At the PBEsol level, a substitutional Al impurity at the Ga site (Al_Ga) (site 2 of 2) in Ga3Sc5 in #12 (substitution level 1/12) shows an electronic DOS in a window of about ±0.4 eV centered on the Fermi energy of 0.997 states/eV per atom.

According to HSE06, the (10-11) Cu4BaP2 surface in #166 (3.4 Å thick) has a work function of 2.88 eV.

According to PET-OMat-S (machine-learned potential), a neutral Pd monovacancy (V_Pd) (next to 2 Pd) in Pd3Sr3Si in #2 (28-atom supercell, referenced to the pure elements) has a formation energy of 1.25 eV.

According to PBEsol, the (100) surface of CaNi2Ga2 in I4/mmm (6.1 Å film) has a work function of 4.02 eV.

According to HSE06, the (0 1 0) BiLaO2Se surface in #11 (8.1 Å thick) has a conduction band minimum below the vacuum level of 1.70 eV.

According to r2SCAN, a substitutional Br impurity at the S site (Br_S) in CdCuAgSiS4 in #82 (substitution level 1/16) has a length of lattice vector a of 5.685 Å, a unit-cell edge length c of 10.47 Å, a ⟨d⟩ from the doped site to its 4 NNs of 2.841 Å and a relative variation of the volume per atom of 2.846 %.

At the HSE06 level, a neutral Pt monovacancy (V_Pt) (site 1 of 4) in Ga2Pt9Ta in #123 (24-atom supercell, referenced to the pure elements) (remark: doubtful: it includes the strain energy of another functional's geometry) shows a formation energy of 2.17 eV.

At the LDA level, the (1 0 0) IrLaSbO surface in #129 (10.5 Å thick) (remark: doubtful: it includes the strain energy of another functional's geometry) shows an E_surf of 1.24 J m⁻².

According to SCAN+rVV10, ScInN2 in Pmma (remark: doubtful: it includes the strain energy of another functional's geometry) has a ΔE_f of -1.10 eV per atom.

At the PBEsol level, a substitutional W impurity at the Mo site (W_Mo) (site 2 of 3) in Ga2Mo3TiC2 in #156 (substitution level 1/12) shows a length of lattice vector a of 3.027 Å, a unit-cell edge length c of 13.11 Å, a ⟨d⟩ from the doped site to its 3 NNs of 2.097 Å and a relative variation of the volume per atom of 0.045 %.

According to HSEsol, the (1 1 0) Cu3Ni7 surface in #12 (10.1 Å thick) has a net magnetic moment μ of 0.59 Bohr magnetons per atom.

At the r2SCAN level, a substitutional Ni impurity at the Ru site (Ni_Ru) in Ga6IrRuBa2 in #225 (substitution level 1/4) shows an electronic DOS in a window of about ±0.4 eV centered on the Fermi energy of 0.344 states/eV per atom.

According to PBEsol, the (0 1 0) LaSbP2 surface in #8 (11.9 Å thick) has a valence band maximum below the vacuum level of 4.31 eV.

At the HISS level, a 2D slab of ThOHCl in #166 (3-layer) shows a valence band maximum below the vacuum level of 9.21 eV.

At the HSE06 level, HgTe (mercury telluride) in #136 shows a computed band gap of 0.00 eV. Experiment gives HgTe (F-43m) a band gap of 0 eV (a semimetal, at an unstated temperature).

According to PBEsol, the (1 0 0) AlInPAs surface in #31 (6.1 Å thick) has an E_surf of 0.79 J m⁻².

According to r2SCAN, the (0 1 0) Mo6WNb3 surface in #11 (6.7 Å thick) has an electronic DOS in a window of about ±0.2 eV centered on the Fermi energy of 0.958 states/eV per atom.

According to r2SCAN, Sb substituting for Se in CuGePSe in R3m (1 in 13) has an electronic DOS in a window of about ±0.4 eV centered on the Fermi energy of 0.210 states/eV per atom.

At the PET-OMat-S (machine-learned potential) level, the (100) surface of IrO2 in P42/mnm (6.7 Å film) shows an E_surf of 1.79 J m⁻².

According to r2SCAN, the (0 0 1) WNb surface in #129 (19.4 Å thick) has an electronic DOS in a window of about ±0.2 eV centered on the Fermi energy of 0.888 states/eV per atom.

According to r2SCAN, Hf2Te3 in #11 (remark: doubtful) has an electronic DOS in a window of about ±0.2 eV centered on the Fermi energy of 0.242 states/eV per atom.

According to LDA, BiPt2Se3 in #166 has an electronic DOS in a window of about ±0.4 eV centered on the Fermi energy of 0.443 states/eV per atom.

At the HSE06 level, a thin film exposing the (100) face of AuPtLaSi2 (thickness t ≈ 11 Å (ordered-cell indices), Zn substitution at the outermost Au sites) shows an electronic DOS in a window of about ±0.2 eV centered on the Fermi energy of 0.332 states/eV per atom.

At the MS-PBEl level, a neutral Fe vacancy in TiFeCoGa in F-43m (32-atom cell) shows an electronic DOS in a window of about ±0.4 eV centered on the Fermi energy of 0.324 states/eV per atom.

According to r2SCAN, a substitutional As impurity at the S site (As_S) in Hg2Cd2SSe3 in #156 (substitution level 1/4) has a length of lattice vector a of 4.308 Å, a unit-cell edge length c of 14.16 Å, a ⟨d⟩ from the doped site to its 4 NNs of 2.571 Å and a relative variation of the volume per atom of 0.424 %.

At the HSE06 level, P substituting for N in Fe3PtN in R-3m (1 in 7) shows a net μ_spin per cell of 65.33 μB and a maximum local spin moment of 3.128 μB.

According to BEEF-vdW, the (0001) W4Ti3 surface in #166 (6.3 Å thick) has an electronic DOS in a window of about ±0.2 eV centered on the Fermi energy of 1.439 states/eV per atom.

According to HSE06, the (001) surface of Zr3Sn in Cmcm (7.7 Å film) (remark: doubtful: it includes the strain energy of another functional's geometry) has an E_surf of 1.65 J m⁻².

According to mBEEF, the (1 1 0) WBaN3 surface in #12 (14.9 Å thick) has a valence band maximum below the vacuum level of 2.73 eV.

According to r2SCAN, neutral Pd on the Sb site (Pd_Sb) in Pd2SbTe3 in #147 (36-site supercell) has an electronic DOS in a window of about ±0.4 eV centered on the Fermi energy of 0.427 states/eV per atom.

At the PBEsol level, In3Lu3Te2Se4 in #1 (remark: doubtful: it relaxed to a cell whose proportions differ from the given one's by over 8%) shows a ΔE_f of -1.08 eV per atom.

According to OFR2, a neutral Al monovacancy (V_Al) in Al2CuPt2 in #127 (30-site supercell) has an electronic DOS in a window of about ±0.4 eV centered on the Fermi energy of 0.261 states/eV per atom.